{"formula": "SSe3W2", "sg": "P-3m1, trigonal", "xc": "GFN1-xTB (tight binding)", "shear modulus (Hill average) [GPa]": 39.31, "Young's modulus (Hill average) [GPa]": 95.83, "elastic constant C11 [GPa]": 187.9, "elastic constant C12 [GPa]": 25.98, "elastic constant C13 [GPa]": 11.59}
{"formula": "AgAu2Sn", "sg": "P-6m2, hexagonal", "xc": "SevenNet-l3i5 (machine-learned potential)", "shear modulus (Hill average) [GPa]": 3.71, "Young's modulus (Hill average) [GPa]": 10.98, "elastic constant C11 [GPa]": 84.69, "elastic constant C12 [GPa]": 84.05, "elastic constant C13 [GPa]": 82.27, "elastic constant C33 [GPa]": 117.3}
{"formula": "Mo2Rh2Cu", "sg": "I4mm", "xc": "SevenNet-0 (machine-learned potential)", "shear modulus (Hill average) [GPa]": 46.32, "Young's modulus (Hill average) [GPa]": 129.6, "elastic constant C11 [GPa]": 348.6, "elastic constant C12 [GPa]": 121.5, "elastic constant C13 [GPa]": 181.8, "elastic constant C33 [GPa]": 262.2}
{"formula": "Mg2Hg2SeTe3", "sg": "Fmm2", "xc": "PET-OMAD-S (machine-learned potential)", "shear modulus (Hill average) [GPa]": 10.70, "Young's modulus (Hill average) [GPa]": 29.41, "Poisson's ratio (Hill average)": 0.374, "longitudinal speed of sound in a polycrystal [km/s]": 3.011, "transverse speed of sound in a polycrystal [km/s]": 1.350, "elastic Debye temperature [K]": 142.5}
{"formula": "BaNb2O11Ta2", "sg": "R-3m, rhombohedral", "xc": "PET-OMat-S+D3(BJ) (machine-learned potential)", "shear modulus (Hill average) [GPa]": 36.64, "Young's modulus (Hill average) [GPa]": 96.16, "elastic constant C11 [GPa]": 154.0, "elastic constant C12 [GPa]": 85.74, "elastic constant C13 [GPa]": 51.25, "elastic constant C33 [GPa]": 108.5}
{"formula": "wurtzite mercury telluride", "case": "at the lattice parameters of CdTe", "xc": "PET-OMAD-S (machine-learned potential)", "shear modulus (Hill average) [GPa]": 10.36, "Young's modulus (Hill average) [GPa]": 28.68, "elastic constant C11 [GPa]": 55.85, "elastic constant C12 [GPa]": 38.97, "elastic constant C13 [GPa]": 28.69, "elastic constant C33 [GPa]": 67.25, "experimental value": "unstrained HgTe (F-43m): shear modulus 14.7 GPa, Young's modulus 39.4 GPa (290 K, Hill average from single-crystal stiffnesses)"}
{"formula": "Hf2MgO5", "sg": "Cmcm, orthorhombic", "xc": "SevenNet-l3i5 (machine-learned potential)", "shear modulus (Hill average) [GPa]": 63.49, "Young's modulus (Hill average) [GPa]": 166.8, "Poisson's ratio (Hill average)": 0.314, "longitudinal speed of sound in a polycrystal [km/s]": 5.735, "transverse speed of sound in a polycrystal [km/s]": 2.989, "elastic Debye temperature [K]": 418.4}
{"formula": "pyrochlore Lu2Zr2O7", "sg": "Fd-3m", "xc": "PBEsol", "shear modulus (Hill average) [GPa]": 92.00, "Young's modulus (Hill average) [GPa]": 235.6, "elastic constant C11 [GPa]": 321.5, "elastic constant C12 [GPa]": 107.1, "elastic constant C44 [GPa]": 83.08}
{"formula": "C2Co3Mg2Ni3", "sg": "Pmmm, orthorhombic", "xc": "MACE-MPA-0 (machine-learned potential)", "shear modulus (Hill average) [GPa]": 69.36, "Young's modulus (Hill average) [GPa]": 180.8, "energy relative to the P-4m2 order [meV/atom]": -3.486}
{"formula": "AuAg9InBi", "sg": "Pm", "xc": "MACE-MPA-0 (machine-learned potential)", "shear modulus (Hill average) [GPa]": 17.23, "Young's modulus (Hill average) [GPa]": 47.79, "Poisson's ratio (Hill average)": 0.387, "longitudinal speed of sound in a polycrystal [km/s]": 2.965, "transverse speed of sound in a polycrystal [km/s]": 1.275, "elastic Debye temperature [K]": 159.4}
{"formula": "BHfW", "sg": "P3m1, trigonal", "case": "at the lattice parameters of HfWC", "xc": "PET-OMat-S (machine-learned potential)", "shear modulus (Hill average) [GPa]": 86.74, "Young's modulus (Hill average) [GPa]": 231.6, "elastic constant C11 [GPa]": 404.9, "elastic constant C12 [GPa]": 148.2, "elastic constant C13 [GPa]": 153.5, "elastic constant C33 [GPa]": 385.3}
{"formula": "AsGa3P2", "sg": "I-4m2, tetragonal", "case": "at the lattice parameters of In3P2As", "xc": "MACE-MPA-0 (machine-learned potential)", "shear modulus (Hill average) [GPa]": 28.38, "Young's modulus (Hill average) [GPa]": 55.52, "elastic constant C11 [GPa]": 56.96, "elastic constant C12 [GPa]": -7.69, "elastic constant C13 [GPa]": 2.99, "elastic constant C33 [GPa]": 49.10}